- α-Ti [#194], -0.5% uniaxial strain along [11-20]: LDA density of states within about 0.2 eV of the Fermi energy 1.219 states/eV per atom, ⟨vF⟩ 2.564 10⁵ m/s, strain-induced change in total energy 0.154 meV/atom, longitudinal stress in uniaxial tension (+) or compression (−) -0.445 GPa
- Ti2Pb [Cmcm]: SG4 density of states within about 0.2 eV of the Fermi energy 1.181 states/eV per atom
- Ti₂TaAl₃ [#10]: GGA-PBEsol density of states within about 0.2 eV of the Fermi energy 0.674 states/eV per atom, Hill-averaged shear modulus GH 75.18 GPa, Young's modulus (Voigt–Reuss–Hill average) 190.3 GPa, directionally averaged bare plasma frequency 4.511 eV, orientationally averaged ρλ figure of merit 11.27 10⁻¹⁶ Ω m², polycrystalline Poisson's ratio ν (Hill average) 0.266
- RhCuTe₄ [#10]: rev-vdW-DF2 density of states within about 0.2 eV of the Fermi energy 0.310 states/eV per atom
- HfNbC₂ [#166]: LDA density of states within about 0.2 eV of the Fermi energy 0.310 states/eV per atom, ⟨vF⟩ 6.448 10⁵ m/s
- MnNiAl [#129]: GGA-PBEsol density of states within about 0.2 eV of the Fermi energy 0.852 states/eV per atom, Hill-averaged shear modulus GH 103.3 GPa, Young's modulus (Voigt–Reuss–Hill average) 265.1 GPa, elastic tensor component C11 312.8 GPa, elastic tensor component C12 133.7 GPa, elastic tensor component C13 173.3 GPa
- YZr₃ [#25]: LDA (remark: doubtful: the average over energy may be far from the value at the Fermi level itself, and can even change the other way) density of states within about 0.2 eV of the Fermi energy 0.991 states/eV per atom, ⟨vF⟩ 2.506 10⁵ m/s
- Sr₂AuCu [#160]: vdW-DF-cx density of states within about 0.2 eV of the Fermi energy 0.493 states/eV per atom, directionally averaged bare plasma frequency 3.901 eV, unscreened plasma energy in the basal plane 3.862 eV, orientationally averaged ρλ figure of merit 21.08 10⁻¹⁶ Ω m², resistivity–mean free path product in the basal plane 21.58 10⁻¹⁶ Ω m²
- Cu2ZnGeSeSTe2 [Cm], on the lattice of Cu2ZnSiSeSTe2: r2SCAN+D3(BJ)-ATM density of states within about 0.2 eV of the Fermi energy 0.050 states/eV per atom
- PdSnF6 [R-3], -0.75% biaxial strain in the (0001) plane: r²SCAN density of states within about 0.2 eV of the Fermi energy 0.914 states/eV per atom, strain-induced change in total energy 0.116 meV/atom, mean in-plane stress σ∥ (positive = tensile) -0.105 GPa
- Ag₂CuBiO₄ [#1]: HSE density of states within about 0.2 eV of the Fermi energy 0.192 states/eV per atom
- SnP [#166]: r2SCAN+D3(BJ) density of states within about 0.2 eV of the Fermi energy 0.039 states/eV per atom
- TaNb₃BiN₃ [#8]: LDA density of states within about 0.2 eV of the Fermi energy 0.324 states/eV per atom
- CaLi2InS4 [I-42m]: GGA-PBEsol density of states within about 0.2 eV of the Fermi energy 0.866 states/eV per atom
- ZrWVN₂ [#9]: GGA-PBEsol density of states within about 0.2 eV of the Fermi energy 0.494 states/eV per atom, Hill-averaged shear modulus GH 134.2 GPa, Young's modulus (Voigt–Reuss–Hill average) 348.3 GPa, polycrystalline Poisson's ratio ν (Hill average) 0.298, longitudinal sound velocity vl (polycrystalline) 6.767 km s⁻¹, polycrystalline shear wave velocity 3.628 km s⁻¹
- AlB2-type CrB₂: r²SCAN density of states within about 0.2 eV of the Fermi energy 0.400 states/eV per atom, ⟨vF⟩ 3.228 10⁵ m/s, electron spin polarization in an energy window around EF 68.25 %, largest local magnetic moment (spin contribution) 2.082 Bohr magnetons [expt.: ordered moment 0.5 μB (hexagonal C32 (AlB2-type), single crystal, for Cr, neutron scattering)]
- VAu [#129]: GGA-PBEsol density of states within about 0.2 eV of the Fermi energy 1.169 states/eV per atom, ⟨vF⟩ 2.396 10⁵ m/s, electron spin polarization in an energy window around EF 10.73 %, Hill-averaged shear modulus GH 44.40 GPa, Young's modulus (Voigt–Reuss–Hill average) 123.7 GPa, elastic tensor component C11 218.0 GPa
- TaW₃Mo₄ [#47]: AM05 density of states within about 0.2 eV of the Fermi energy 0.526 states/eV per atom
- Ti₆InBi [#187]: HISS density of states within about 0.2 eV of the Fermi energy 0.823 states/eV per atom
- ZrAgAu4 [F-43m]: vdW-DF3-opt2 density of states within about 0.2 eV of the Fermi energy 0.629 states/eV per atom
- Ga₃Al₂N₄As [#8]: MS1 density of states within about 0.2 eV of the Fermi energy 0.035 states/eV per atom
- Cu₃Al₅ [#42]: TM density of states within about 0.2 eV of the Fermi energy 0.325 states/eV per atom
- TiNiCu [I4mm]: LDA density of states within about 0.2 eV of the Fermi energy 0.493 states/eV per atom, ⟨vF⟩ 3.470 10⁵ m/s, directionally averaged bare plasma frequency 3.870 eV, unscreened plasma energy in the basal plane 4.081 eV, ħω_p,c 3.411 eV, orientationally averaged ρλ figure of merit 13.22 10⁻¹⁶ Ω m²
- ordered YTe₀.₅S₀.₅ [#166]: r²SCAN density of states within about 0.2 eV of the Fermi energy 0.332 states/eV per atom, ⟨vF⟩ 3.775 10⁵ m/s, directionally averaged bare plasma frequency 2.224 eV, unscreened plasma energy in the basal plane 2.591 eV, orientationally averaged ρλ figure of merit 47.40 10⁻¹⁶ Ω m², resistivity–mean free path product in the basal plane 35.55 10⁻¹⁶ Ω m²
- Ru₅Ge [#10], +2% uniaxial strain along [010], other dimensions held: HISS density of states within about 0.2 eV of the Fermi energy 0.651 states/eV per atom, strain-induced change in total energy 6.861 meV/atom, longitudinal stress in uniaxial tension (+) or compression (−) 8.369 GPa
- VTi₂SiC₄ [#156]: r2SCAN+rVV10 density of states within about 0.2 eV of the Fermi energy 0.407 states/eV per atom
- TaMo₂SiC₄ [#156]: r²SCAN density of states within about 0.2 eV of the Fermi energy 0.248 states/eV per atom
- MoAs₂ [#12], -1.6% biaxial strain in the (001) plane: HISS density of states within about 0.2 eV of the Fermi energy 0.119 states/eV per atom, strain-induced change in total energy 10.02 meV/atom, mean in-plane stress σ∥ (positive = tensile) -6.362 GPa
- Lu₂Mn₃NiSi₄ [#21]: r²SCAN density of states within about 0.2 eV of the Fermi energy 0.527 states/eV per atom, electron spin polarization in an energy window around EF -17.32 %, largest local magnetic moment (spin contribution) 3.046 Bohr magnetons
- L12 Ni₃Al, +3.6% biaxial strain in the (110) plane: GGA-PBEsol density of states within about 0.2 eV of the Fermi energy 0.949 states/eV per atom, ⟨vF⟩ 2.292 10⁵ m/s, electron spin polarization in an energy window around EF -40.88 %, largest local magnetic moment (spin contribution) 0.260 Bohr magnetons, strain-induced change in total energy 33.66 meV/atom, mean in-plane stress σ∥ (positive = tensile) 12.97 GPa [expt.: unstrained Ni3Al (cubic Cu3Au type (L1_2), Pm-3m): ordered moment 0.075 μB (for Ni, magnetisation)]
- W₂IrCu [#139]: GGA-PBEsol density of states within about 0.2 eV of the Fermi energy 1.078 states/eV per atom, ⟨vF⟩ 3.219 10⁵ m/s, Hill-averaged shear modulus GH 86.46 GPa, Young's modulus (Voigt–Reuss–Hill average) 236.6 GPa, elastic tensor component C11 343.1 GPa, elastic tensor component C12 317.7 GPa
- IrPdSi₂ [#26]: r2SCAN+rVV10 density of states within about 0.2 eV of the Fermi energy 0.195 states/eV per atom